Calculated properties

We ran r2SCAN on hexagonal Th5Sn3 (space group P63/mcm) and found that its elastic modulus C44 is 32.77 GPa, its polycrystalline Poisson's ratio ν (Hill average) is 0.284, its longitudinal wave speed cL in a polycrystal is 3.536 km s⁻¹, its vt (polycrystal) is 1.943 km s⁻¹ and its Debye temperature from elastic wave velocities is 204.6 K.

We ran MACE-MPA-0 (machine-learned potential) on hexagonal Li2CSe3 (space group P63/mcm) (remark: doubtful: it relaxed to a cell whose proportions differ from the given one's by over 8%) and found that its formation energy is -0.35 eV atom⁻¹.

When orthorhombic BN (space group Fmm2) ([100] axis strained uniaxially by -2.4%) is calculated with GFN1-xTB (tight binding), the energy relative to the unstrained structure is 13.32 meV/atom and the uniaxial normal stress (compression negative) is -19.34 GPa.

We ran PBE+D3(BJ) on Zn2Ga2S5 (space group P-3m1) and found that its mean atomic volume is 17.4 Å^3/atom.

We ran PBE on orthorhombic Ni2GeSi (space group Pmc21) (+1% biaxial strain parallel to (010)) and found that its density of electronic states g(E) within roughly 0.2 eV on either side of the Fermi level is 0.270 states/eV per atom, its energy relative to the unstrained structure is 2.008 meV/atom and its average in-plane stress (tensile positive) is 2.519 GPa.

When InGa3N2As2 (space group Pm) is calculated with PBEsol, the density of electronic states g(E) within roughly 0.2 eV on either side of the Fermi level is 0.115 states/eV per atom.

We ran MS2 on tetragonal TiTa2Nb2Ru5 (space group P4/mmm) (at p = 5 GPa) and found that its density of electronic states g(E) within roughly 0.2 eV on either side of the Fermi level is 0.864 states/eV per atom.

When Y3AlN4 (space group P-43m) is calculated with PBEsol (remark: doubtful: it includes the strain energy of another functional's geometry), the formation energy is -1.37 eV atom⁻¹.

When NbGeC2 (space group P3m1) is calculated with MS2 (remark: doubtful: it includes the strain energy of another functional's geometry), the formation energy is 0.28 eV atom⁻¹.

We ran PBE on tetragonal Pb2ZrTiO6 (space group P4/mmm) (at p = 7.5 GPa) and found that its calculated E_gap is 2.29 eV.

We ran PBE on a two-dimensional crystal of VMoTe4 (keeping the WMoTe4 lattice) and found that its density of electronic states g(E) within roughly 0.2 eV on either side of the Fermi level is 0.643 states/eV per atom.

We ran PBE+D3(BJ) on cubic SiO2 (space group P213) and found that its mean atomic volume is 13.6 Å^3/atom. Measurements on it find a volume of 15.29 Å³/atom (diffraction).

We ran PBEsol on tetragonal Al4PSbAs2 (space group I-4) (+1.6% biaxial strain parallel to (001)) and found that its energy relative to the unstrained structure is 3.693 meV/atom and its average in-plane stress (tensile positive) is 1.560 GPa.

We ran PBE+rVV10L on trigonal PbSb4Te7 (space group P-3m1) (remark: doubtful: it includes the strain energy of another functional's geometry) and found that its formation energy is -0.16 eV atom⁻¹.

When a sheet of WTe2 (-0.8% biaxial strain in its plane) is calculated with PBE, the E_vac − E_CBM is 3.49 eV.

When orthorhombic Ta2W (space group Fmmm) ([100] axis strained uniaxially by +1.5%) is calculated with PBEsol+SOC, the calculated E_gap is 0.00 eV.

When trigonal BaInAs (space group P3m1) is calculated with SevenNet-0+D3(BJ) (machine-learned potential), the formation energy is -0.73 eV atom⁻¹.

When tetragonal GdPt2In7 (space group I4/mmm) is calculated with PBE+U, the mean atomic volume is 23.7 Å^3/atom.

We ran MS2 on antifluorite Rh2P and found that its density of electronic states g(E) within roughly 0.2 eV on either side of the Fermi level is 0.304 states/eV per atom and its mean magnitude of the group velocity on the Fermi surface is 9.016 10⁵ m/s.

When cubic Li3SrAlTe4 (space group P-43m) is calculated with SevenNet-0+D3(BJ) (machine-learned potential), the mean atomic volume is 30.3 Å^3/atom.

We ran r2SCAN on calcite-type GaBO3 (+1% biaxial strain parallel to (10-10)) and found that its cell parameter along the c axis is 14.34 Å, its volumetric mass density is 4.913 g/cm³, its average nearest-neighbour interatomic distance is 1.501 Å, its shortest center-to-vertex distance in the Ga coordination polyhedron is 1.991 Å, its longest center-to-vertex distance in the Ga coordination polyhedron is 2.018 Å and its εzz (z normal to the (10-10) plane) is -0.603 %. Measurements on unstrained GaBO3 (R-3c) find a = 4.571, c = 14.192 Å (single crystal, 293 K, single-crystal X-ray diffraction).

When Ti2HfCN2 (space group P3m1) (+2% biaxial strain in the (0001) plane, other dimensions held) is calculated with vdW-DF2, the density of electronic states g(E) within roughly 0.2 eV on either side of the Fermi level is 0.417 states/eV per atom, the energy relative to the unstrained structure is 14.55 meV/atom and the average in-plane stress (tensile positive) is 9.873 GPa.

We ran PBEsol on β-Si3N4 (space group P63/m) (remark: without LO-TO splitting) and found that its highest optical phonon frequency at Γ is 1040 1/cm. As measured, it has a highest zone-centre phonon of 1047 cm⁻¹ (Raman).

We ran PBE on triclinic SiGe3N4O2 (space group P1) ([010] axis strained uniaxially by -0.8%) and found that its energy relative to the unstrained structure is 0.425 meV/atom and its uniaxial normal stress (compression negative) is -1.207 GPa.